CsRbAu2 [Fm-3m] by r²SCAN => volume 36.9 Å³ per atom
hexagonal Y3RuAl3Ge2 (yttrium ruthenium aluminum germanide) [P-62m, #189] by PBE => volume 20.0 Å³ per atom
monoclinic Pd5As (palladium arsenide) [C2/m, #12] by PBE => volume 15.5 Å³ per atom [lab value: Pd5As (C2): volume = 14.81 Å³/atom (diffraction)]
Sr2MnSiO6 [P21/m] by r²SCAN+U => volume 13.1 Å³ per atom